LC-ωPBE predicts that wurtzite-derived Zn2PN3 (at the r2SCAN geometry) has a computed least direct gap of 10.49 eV.

G0W0 from PBE gives Ba3InS4Cl (I4/mcm) (on the r2SCAN+rVV10 structure) a computed least direct gap of 4.42 eV.

HSE06, corrected for spin-orbit coupling gives TlHgCl3 (Pnma) a computed least direct gap of 4.06 eV. When TlHgCl3 (Pnma) is measured, the band gap is 2.74 eV (single crystal, 292 K, optical absorption edge).

DD-r2SCANH predicts that KBOC (K3B6O10Cl) (R3m) (at the r2SCAN geometry) has a computed least direct gap of 9.24 eV.

CAM-B3LYP gives rhombohedral caesium germanium chloride (R3m) (r2SCAN+rVV10 optimized structure) a computed least direct gap of 5.14 eV.

PBE0 gives 1T-platinum(IV) sulfide (P-3m1) (r2SCAN+rVV10 optimized structure) (remark: it relaxed far from the starting structure) a computed least direct gap of 2.26 eV.

r2SCAN0 predicts that silver(I) iodate (AgIO3) (Pca2_1) (r2SCAN+rVV10 optimized structure) has a computed least direct gap of 4.93 eV. Experiment gives AgIO3 (Pca21) a band gap of 3.4 eV (approximate value).

PBE0 gives zircon lutetium vanadate (at the r2SCAN geometry) a computed least direct gap of 5.24 eV. Experimentally, LuVO4 (I41/amd) has a band gap of 3.8 eV (single crystal).

DD-r2SCANH with spin-orbit coupling gives chlorargyrite (silver(I) chloride) (at the r2SCAN geometry) a computed least direct gap of 5.37 eV. When it is measured, the smallest direct gap is 5.15 eV.

HSE06 with spin-orbit coupling gives cubic Sc2O3 (Ia-3) (on the r2SCAN structure) a computed least direct gap of 5.68 eV. When it is measured, the band gap is 6.0 eV (cubic).

revPBE+D3 gives trigonal caesium bismuth bromide a computed least direct gap of 2.57 eV. In experiments on Cs3Bi2Br9 (P-3m1), the optical gap is 2.6 eV (trigonal layered perovskite derivative, powder, UV-vis diffuse reflectance).

r2SCAN0 predicts that olivine Tm2ZnS4 (at the r2SCAN geometry) (remark: 4f levels left out) has a computed least direct gap of 4.32 eV. As measured, it has a band gap of 3.6 eV (olivine type).

SCAN predicts that Ag2CrO4 (Pnma) has a computed least direct gap of 1.53 eV.

revPBE+D3 gives La2MgTiO6 (P21/c) a computed least direct gap of 3.26 eV.

r2SCAN0 gives Tl3CuNb2Se12 (P2_1/c) a computed least direct gap of 2.61 eV.

QSGW with the vertex predicts that Ag2PdO2 (Immm) (at the r2SCAN geometry) has a computed least direct gap of 2.18 eV.

r2SCAN0 gives defect chalcopyrite mercury gallium sulfide (I-4) a computed least direct gap of 3.63 eV. Measurements on it find a smallest direct gap of 2.84 eV (thiogallate, 300 K, optical).

PBE0 predicts that ceria (cerium(IV) oxide) (at the r2SCAN geometry) has a computed least direct gap of 4.44 eV. As measured, CeO2 (Fm-3m) has a smallest direct gap of 3.27 eV (cubic fluorite, powder, UV-vis absorption).

B3LYP predicts that Ba2GdInTe5 (Cmc2_1) has a computed least direct gap of 1.83 eV.

LAK gives rhombohedral BiI3 (R-3) a computed least direct gap of 2.75 eV. When it is measured, the smallest direct gap is 1.96 eV (single crystal, spectroscopic ellipsometry).

rev-vdW-DF2 predicts that otavite (cadmium(II) carbonate) has a computed least direct gap of 3.70 eV.

HSE06+D3 predicts that YBCO-124 (Ba2YCu4O8) has a computed least direct gap of 1.26 eV.

HSE06 gives titanium(III) oxybromide (TiOBr) (Pmmn) a computed least direct gap of 2.32 eV. In the lab, TiOBr (Pmmn) shows a band gap of 2.0 eV (single crystal, transmittance edge).

LC-ωPBE predicts that CaAlSiN3 (Cc) (on the r2SCAN structure) has a computed least direct gap of 10.10 eV. In experiments on CaAlSiN3 (alloy, Cmc21), the band gap is 5.0 eV.

B3LYP predicts that CdSiP2 (I-42d) (on the r2SCAN structure) has a computed least direct gap of 2.58 eV. In the lab, CdSiP2 (I-42d) shows a smallest direct gap of 2.65 eV (chalcopyrite, 293 K, thermoreflectance).

HSEsol gives tetragonal sodium tetrathioantimonate (P-42_1c) a computed least direct gap of 3.13 eV.

r2SCANh gives lanthanum zirconium oxide (La2Zr2O7) (Fd-3m) a computed least direct gap of 5.45 eV.

B3LYP predicts that KYbSiS4 (P2_1) (at the r2SCAN geometry) has a computed least direct gap of 1.85 eV.

TASK predicts that Nd4InSbS9 (P43212) (on the r2SCAN structure) (remark: 4f levels left out) has a computed least direct gap of 3.26 eV.

BEEF-vdW gives monazite-type strontium chromate(VI) a computed least direct gap of 2.79 eV.

G0W0 from HSE06 gives Ca5(BO3)3F (Cm) (at the r2SCAN geometry) a computed least direct gap of 7.79 eV.

HSE06 predicts that chalcopyrite AgFeSe2 (at the r2SCAN geometry) has a computed least direct gap of 1.81 eV.